Simulation summary

NiCo<sub>2</sub>CaB<sub>2</sub> (Cmmm, No. 65), spin polarization neglected / r²SCAN / average volume per atom 10.7 Å³ per atom
ZnCu<sub>16</sub>NiGe<sub>6</sub> (Pm, No. 6) / HSE / average volume per atom 12.8 Å³ per atom
Hf<sub>2</sub>CBi<sub>2</sub> (R-3m, No. 166) / r2SCAN+rVV10 / average volume per atom 22.0 Å³ per atom
GeAs2O7 (P-1) / r2SCAN+rVV10 / average volume per atom 12.8 Å³ per atom
Te<sub>20</sub>O<sub>41</sub> (P1, No. 1) / r²SCAN / average volume per atom 15.9 Å³ per atom
CuK<sub>2</sub>SiO<sub>4</sub> (Pca2<sub>1</sub>, No. 29) / r²SCAN / average volume per atom 14.1 Å³ per atom
SnIn<sub>3</sub>Cu<sub>2</sub> (Fmm2, No. 42) / r²SCAN / average volume per atom 19.7 Å³ per atom
CuLi<sub>3</sub>Rb<sub>2</sub>SeS<sub>2</sub> (C2/m, No. 12) / rev-vdW-DF2 / average volume per atom 20.8 Å³ per atom
Hg3AsSCl (P3m1) / r2SCAN+rVV10 / average volume per atom 29.0 Å³ per atom
CuAsTe (P-3m1, No. 164) / r²SCAN / average volume per atom 24.9 Å³ per atom
Zr<sub>15</sub>HgBi<sub>16</sub>O<sub>56</sub> (P1, No. 1) / r²SCAN / average volume per atom 14.9 Å³ per atom
FeTiN2 (I41/amd) / r²SCAN / average volume per atom 9.5 Å³ per atom
ZnTe (Pa-3, No. 205) / r2SCAN+rVV10 / average volume per atom 25.9 Å³ per atom; vs measured: ZnTe (F-43m): volume = 28.08 Å³/atom (diffraction)
Ge<sub>3</sub>N<sub>4</sub> (R3c, No. 161) / r²SCAN / average volume per atom 12.4 Å³ per atom
CuZnAl2GeSi2BN8 (Pc) / HSE / average volume per atom 9.7 Å³ per atom
Nb3AlC2 (P-3m1) / DFT-LDA / average volume per atom 12.8 Å³ per atom